Relaxed structures from a DFT study of Sc on Mg's site in MgF2 (P42/mnm)

They can include metastable forms and reference structures, such as a clean host or a free molecule. Learned potentials proposed many of the starting structures, and made any amorphous part.

A periodic cell (F52Mg25Sc, charge -1), relaxed in HSE06 with forces of up to 0.17 eV/Å left:
78
Lattice="9.2388 0 -3.0447 0 4.6194 -9.1341 4.6194 9.2388 0" pbc="T T T"
F 10.156 8.319 -10.651
F 8.333 10.133 -10.656
F 10.145 12.937 -10.651
Mg 6.92 6.927 -10.65
Mg 11.514 11.512 -10.643
F 8.298 5.553 -10.481
Mg 4.615 4.625 -9.139
Mg 9.242 4.614 -9.057
F 5.992 6.036 -9.126
F 10.654 6.027 -9.131
F 1.481 6.076 -9.142
F 3.248 7.862 -9.141
F 7.82 7.854 -9.127
Mg 9.235 9.22 -9.132
Mg 4.636 9.258 -9.15
F 10.624 10.623 -9.126
F 6.021 10.663 -9.143
F 12.446 12.444 -9.133
F 7.828 12.471 -9.141
Sc 4.628 13.852 -9.132
F 12.951 10.155 -7.664
F 5.527 3.712 -7.625
F 3.716 5.532 -7.607
F 8.325 5.528 -7.573
Mg 6.927 6.927 -7.615
Mg 2.351 6.959 -7.599
F 5.537 8.337 -7.628
F 10.15 8.319 -7.613
F 8.331 10.139 -7.619
F 3.711 10.153 -7.624
Mg 6.949 11.544 -7.608
Mg 11.541 11.546 -7.616
F 0.951 3.678 -7.435
F 3.257 3.198 -6.084
F 7.821 3.231 -6.104
Mg 4.63 4.616 -6.096
Mg 9.235 4.601 -6.07
F 6.026 6.017 -6.094
F 10.635 5.999 -6.108
F 7.845 7.832 -6.098
F 3.236 7.85 -6.084
Mg 4.636 9.248 -6.122
Mg 9.241 9.233 -6.096
F 6.052 10.617 -6.088
F 10.615 10.65 -6.108
F 12.922 10.17 -4.757
Mg 2.33 2.303 -4.576
Mg 6.922 2.305 -4.584
F 5.541 3.71 -4.573
F 10.16 3.696 -4.568
F 3.721 5.53 -4.579
F 8.334 5.512 -4.564
Mg 2.316 6.925 -4.574
Mg 6.945 6.921 -4.578
Mg 11.519 6.889 -4.593
F 5.546 8.32 -4.62
F 10.155 8.317 -4.585
F 8.344 10.138 -4.566
F 0.919 3.695 -4.529
F 1.424 1.406 -3.059
F 6.043 1.378 -3.051
F 3.246 3.227 -3.067
Mg 4.636 4.63 -3.06
F 6.051 5.997 -3.064
F 3.216 7.823 -3.059
F 7.878 7.812 -3.066
F 12.39 7.774 -3.051
Mg 4.629 9.235 -3.138
Mg 9.256 9.224 -3.054
F 7.851 3.186 -3.05
Mg 9.235 4.592 -3.042
F 10.623 5.987 -3.05
F 5.572 8.298 -1.712
F 3.726 0.912 -1.541
Mg 2.358 2.339 -1.549
F 5.537 3.716 -1.536
F 3.716 5.531 -1.54
Mg 6.951 6.922 -1.542

A periodic cell (F52Mg25Sc, charge -1), relaxed in DD-RSH-CAM with forces of up to 0.12 eV/Å left:
78
Lattice="9.2388 0 -3.0447 0 4.6194 -9.1341 4.6194 9.2388 0" pbc="T T T"
Mg 6.93 6.902 -10.651
F 8.374 10.143 -10.7
Mg 11.506 11.518 -10.651
F 10.141 8.338 -10.641
F 10.129 12.952 -10.641
F 8.323 5.537 -10.517
Mg 4.663 9.263 -9.16
Mg 4.612 4.62 -9.135
F 6.01 6.023 -9.121
F 1.48 6.088 -9.145
F 10.633 6.11 -9.089
F 7.826 7.814 -9.117
F 3.239 7.855 -9.147
Mg 9.183 9.259 -9.129
F 6.342 10.241 -9.147
F 10.622 10.643 -9.127
F 7.923 12.416 -9.137
F 12.431 12.455 -9.124
Sc 4.729 13.679 -9.137
Mg 9.222 4.677 -9.037
F 12.937 10.163 -7.68
Mg 6.867 11.55 -7.676
F 5.541 3.741 -7.611
F 3.724 5.537 -7.602
Mg 6.904 6.934 -7.6
Mg 2.329 6.96 -7.6
Mg 11.55 6.954 -7.608
F 5.479 8.282 -7.599
F 10.135 8.351 -7.61
F 3.67 10.106 -7.615
F 8.37 10.159 -7.571
Mg 11.527 11.559 -7.62
F 8.31 5.536 -7.548
F 1.069 3.837 -7.267
F 3.281 3.176 -6.079
F 7.822 3.219 -6.102
Mg 4.619 4.607 -6.093
Mg 9.232 4.611 -6.06
F 6.024 6.016 -6.075
F 10.631 6.027 -6.101
F 3.219 7.847 -6.081
F 7.82 7.833 -6.089
Mg 4.621 9.246 -6.132
Mg 9.228 9.249 -6.09
F 6.033 10.629 -6.094
F 10.643 10.649 -6.099
F 12.958 10.16 -4.726
Mg 2.324 2.332 -4.609
Mg 6.942 2.283 -4.578
F 5.543 3.703 -4.576
F 10.15 3.714 -4.565
F 3.717 5.521 -4.578
F 8.327 5.498 -4.569
Mg 6.931 6.931 -4.554
Mg 11.524 6.899 -4.587
F 5.519 8.341 -4.638
F 10.12 8.316 -4.607
F 8.342 10.135 -4.554
F 0.903 3.745 -4.515
Mg 4.62 9.296 -3.16
F 6.049 1.37 -3.06
F 1.405 1.49 -3.108
F 3.232 3.222 -3.079
Mg 4.634 4.609 -3.066
F 6.032 5.995 -3.067
F 10.624 5.979 -3.063
F 3.206 7.837 -3.064
F 7.895 7.778 -3.076
F 12.227 7.854 -3.052
Mg 9.247 9.204 -3.052
F 7.845 3.178 -3.048
Mg 9.233 4.6 -3.039
F 5.696 8.455 -1.879
Mg 2.345 2.331 -1.557
F 5.498 3.649 -1.575
F 3.684 5.478 -1.57
F 3.733 0.913 -1.543
Mg 6.874 6.923 -1.48
